First-principles data

compound	space group	case	theory	remark	result	experiment
BaSb	P-6m2	-	PBEsol	doubtful: the gap is so narrow that the bands may be crossed or inverted	theoretical band gap 0.09 eV	-
LAO (LaAlO3)	Imma, orthorhombic	-	HSE12	-	theoretical smallest direct gap 5.724 eV	LaAlO3 (R-3c): band gap 5.6 eV (single crystal, optical measurement)
CH3F2NOS	P-1, triclinic	at a pressure of 1 GPa	rVV10	-	lowest optical phonon at the zone centre (negative if imaginary) 39.86 cm⁻¹	-
CoIrScGe	F-43m, cubic	at a pressure of 15 GPa	MS-B86bl	doubtful: a reported test of magnetic order or of stability may not show what is said of it	magnetic moment 0.25 μB/atom	-
C6H15N3O7	P21	at 1.5 GPa	DSH	-	theoretical band gap 8.58 eV	-
GaFe4Ti3	P4/mmm, tetragonal	+4.5% (001) biaxial strain	TM	-	density of states within about 0.2 eV of the Fermi level 0.669 states/eV per atom; energy relative to the unstrained cell 60.04 meV/atom; mean in-plane stress, positive in tension 16.64 GPa	-
W2Sn2S3Se5	P3m1, trigonal	-	sX-LDA	-	theoretical band gap 0.00 eV	-
TaNbCr4Mo2	P-4m2	-	PBEsol	-	formation energy 0.07 eV/atom	-
LaClAt2	R3m, rhombohedral	-	rev-vdW-DF2	-	volume 39.1 Å³/atom	-
SnNi4Si3	Cmm2, orthorhombic	-	r2SCAN	-	density of states within about 0.2 eV of the Fermi level 0.273 states/eV per atom; shear modulus (Hill average) 61.54 GPa; Young's modulus (Hill average) 163.6 GPa; Poisson's ratio (Hill average) 0.329; longitudinal speed of sound in a polycrystal 5.812 km/s; transverse speed of sound in a polycrystal 2.933 km/s	-
TiRuRhAl	F-43m	-1.2% biaxial strain in the (110) plane	LDA	-	theoretical band gap 0.00 eV	-
wolframite-type nickel molybdate	-	magnetic moments in a 120° spiral	PBEsol	-	mean distance to the nearest neighbour 1.867 Å	-
AlPSiS	P3m1	-	r2SCAN+D3(BJ)	-	bulk modulus 38 GPa	-
Cu2MgSiSSe3	Cm, monoclinic	-	PET-MAD-S 1.6 (machine-learned potential)	-	bulk modulus 66 GPa	-
V2Re2STe7	P3m1	-	r2SCAN+rVV10	-	volume 24.8 Å³/atom	-
high-temperature WLa2O6	-	-2.25% (001) biaxial strain	HISS	-	theoretical band gap 5.09 eV	-
In2Cd2AuIr	P4/mmm, tetragonal	-	HSE06	-	formation energy -0.14 eV/atom	-
PdInSn4	P4/mmm	-	PBEsol	-	formation energy -0.16 eV/atom	-
HfVSe3Te	Pm	-	HSE03	-	magnetic moment 0.25 μB/atom	-
MnCrVGe	F-43m, cubic	under uniaxial strain of -3.6% in the [110] direction	r2SCAN	doubtful	volume 12.2 Å³/atom	-
Mg2Co2Ge	P4/mbm	-	r2SCAN	-	density of states within about 0.2 eV of the Fermi level 0.419 states/eV per atom; spin polarisation near the Fermi level 34.10 %; largest spin moment on one atom 0.574 μB	-
Cs6OSe2	P-3m1, trigonal	at a pressure of 1 GPa	PBEsol	doubtful	hole mass (harmonic mean over directions) 1.226 m_e	-
PbBa2GeO6	P4/mmm, tetragonal	-	LDA	-	volume 13.9 Å³/atom	-
NbAlF8	Amm2, orthorhombic	-	PET-MAD-S 1.6+D3(BJ) (machine-learned potential)	without LO-TO splitting	highest zone-center phonon 863 cm-1	-